Simulation summary

## EuCuAs (space group P4/nmm, #129)
DFT-HSE06 results
electronic DOS in a window of about ±0.2 eV centered on the Fermi energy: 0.093 states/eV per atom
near-E_F spin polarization: 81.70 %
largest atomic spin magnetic moment: 6.700 μB
measured: EuCuAs (P63/mmc): ordered moment = 6.95 μB (for Eu, at 1.5 K, by neutron diffraction, on a powder)

## C2H6N4Se2 (space group P21/c, #14), at 3 GPa
rVV10 results
m_e*: 2.15 m₀

## CsCl-type magnesium monoxide
AFQMC results
volume per atom: 9.1 A^3/atom
measured: MgO (Fm-3m): volume = 9.34 Å³/atom (296 K, diffraction)

## PtInPb (space group P4/nmm)
LAK results
remark: doubtful: it includes the strain energy of another functional's geometry
formation energy from the elements: -0.41 eV atom⁻¹

## In3AlN3As (space group P3m1, #156)
DFT-r2SCAN results
calculated electronic band gap: 0.00 eV

## Ba4Hf3O10 (space group I4/mmm), -3% uniaxial strain along [001]
PET-OMAD-S (machine-learned potential) results
strain energy E_s: 10.15 meV/atom
uniaxial stress (tension positive): -7.415 GPa

## Li2CdSiS2Se2 (space group Cc, #9), -0.75% biaxial strain in the (001) plane
DFT-r2SCAN results
calculated minimum direct band gap: 2.531 eV

## SiP2O6F2 (space group P-3), -0.75% biaxial strain in the (0001) plane
r2SCAN+D3(BJ) results
calculated electronic band gap: 7.43 eV

## RhCu6Pt (space group P-6m2, #187)
DFT-r2SCAN results
bulk modulus B: 187 GPa

## BaSrCrSnO6 (space group F-43m, #216), -1.5% biaxial strain in the (001) plane
DFT-HSE06 results
remark: doubtful
calculated electronic band gap: 1.98 eV

## Sn3Ge2SiN8 (space group R3m, #160), -0.5% uniaxial strain along [1-100]
DFT-PBEsol results
hole effective mass (harmonic mean over directions): 0.646 m₀
strain energy E_s: 0.380 meV/atom
uniaxial stress (tension positive): -1.803 GPa

## Ta8NiC4S8 (space group R-3m), +0.5% biaxial strain in the (0001) plane
DFT-PBEsol results
total magnetic moment per atom: 0.04 Bohr magnetons per atom

## C3H12GaN (space group R3m), at 2 GPa
DFT (LDA) results
remark: doubtful
m_e*: 1.64 m₀

## Ge2SnSiO8 (space group Pmmm, #47)
MACE-MPA-0 (machine-learned potential) results
volume per atom: 10.0 A^3/atom

## C7BrF4N (space group Pna21), at 4 GPa
r2SCAN+D3(BJ) results
m_e*: 2.76 m₀

## TiZr3S4Se4 (space group P3m1, #156), -0.5% uniaxial strain along [1-100]
HSE06+D3 results
calculated minimum direct band gap: 0.987 eV
strain energy E_s: 0.276 meV/atom
uniaxial stress (tension positive): -0.617 GPa